Formula, Space group, Case, observed, Method, Remark, Result
Sn (tin), Fm-3m, -, "Sn (I41/amd): shear modulus = 21 GPa (polycrystal, rolled); Sn (beta (white tin), I41/amd): Poisson's ratio = 0.33; Sn (β, I41/amd): Young's modulus = 50 GPa", GFN1-xTB (tight binding), -, G_VRH 66.85 GPa; Young's modulus (Voigt–Reuss–Hill average) 179.3 GPa; elastic stiffness coefficient c11 223.8 GPa; elastic stiffness coefficient c12 170.5 GPa; elastic stiffness coefficient c44 121.5 GPa; ν (Hill average) 0.341
In3GaAlSb5, Cm, under biaxial strain of -1.5% in the (100) plane, -, GGA-PBE, -, maximum distance from Ga to its first-shell neighbors 2.716 Å; strain along the (100) plane normal 1.043 %
Cd2HgZnS4, P3m1, on the lattice of Cd2HgZnSe4, -, r²SCAN, -, theoretical minimum direct band gap 0.727 eV
TaPtSe4, P2/m, -, -, optB88-vdW, -, electronic density of states near the Fermi level (within about 0.2 eV) 0.557 states/eV per atom
Ta2Al3C4, P6_3/mmc, at p = 10 GPa, -, GGA-PBEsol, -, V/N 11 Å3/atom
cubic strontium titanate, -, -, "highest zone-centre phonon = 546 cm⁻¹ (cubic perovskite, earlier experimental reports)", GGA-PBE, without LO-TO splitting, highest phonon wavenumber at q = 0 (without LO–TO splitting) 510 1/cm
VNbC2, P4/mmm, -, -, GGA-PBE, -, V/N 10 Å3/atom
SrMnO3, C2221, -, SrMnO3 (P63/mmc): volume = 11.64 Å³/atom (diffraction), GGA-PBEsol, not the ground state, V/N 12 Å3/atom
Al2GaP3, Cc, +3% biaxial strain in the (001) plane, -, HSE06@PBE, -, theoretical minimum direct band gap 2.372 eV
BaPd2P2, P4/mmm, -, -, GGA-PBEsol, -, minimum optical phonon frequency ω_min at the Γ point (imaginary modes negative) 89.88 1/cm
Co2OSeI2, Pmm2, -, -, DFT-LDA, -, net magnetization 0.3 μB per atom
hcp nickel, P6_3/mmc, -, -, GGA-PBE, doubtful: it includes the strain energy of another functional's geometry, ΔE vs. BCC -73.65 meV/atom
Rb4MgCo3F12, Im-3m, -, -, PBE+U, -, V/N 14 Å3/atom
Li2Ba2Cd3Sn3, Cm, -1.5% biaxial strain in the (100) plane, -, GGA-PBEsol, "doubtful: the k-mesh, or the interpolation on it, may be too coarse", a-axis lattice constant 13.01 Å; b 4.691 Å; lattice constant c 9.324 Å; ρ 6.150 g/cm³; average nearest-neighbor distance ⟨dNN⟩ 2.900 Å; min. Sn–1NN distance 2.691 Å
LuNbO4, P-4m2, -, -, B3LYP, -, theoretical band gap 3.3 eV
CaCH2Se3Cl, C2/m, -, -, GGA-PBEsol, -, electronic density of states near the Fermi level (within about 0.4 eV) 0.214 states/eV per atom
GaB2PAs2, P3m1, -, -, GGA-PBEsol, -, V/N 16 Å3/atom
La2TiGaO6, P4/mmm, at p = 10 GPa, -, HSE, -, net magnetization 0.1 μB per atom
ScRuB, P-62m, -, -, PET-MAD-S 1.6 (machine-learned potential), -, incompressibility 180 GPa
MnFePtNi9, P4mm, -, -, PET-OMat-S (machine-learned potential), -, formation energy per atom -0.1 eV per atom
ordered Ga0.75Al0.25N, Pm, -, -, r²SCAN+D3(BJ), -, direction-averaged hole mass mh (harmonic mean) 0.641 m_0
1T-rhodium ditelluride, -, -, -, PET-MAD-S 1.6 (machine-learned potential), -, minimum optical phonon frequency ω_min at the Γ point (imaginary modes negative) 104.5 1/cm
wurtzite indium phosphide, -, uniaxially strained by +3% along [0001], -, GFN1-xTB (tight binding), -, strain-induced change in total energy 7.485 meV/atom; axial stress under uniaxial loading (tensile positive) 3.017 GPa
ZrMo3N4, C2/m, -, -, PET-OMat-S (machine-learned potential), -, G_VRH 94.20 GPa; Young's modulus (Voigt–Reuss–Hill average) 252.9 GPa; ν (Hill average) 0.342; longitudinal sound speed in the polycrystalline material 6.835 km/s; shear sound speed (polycrystalline) 3.348 km/s; θD from the mean sound velocity 507.3 K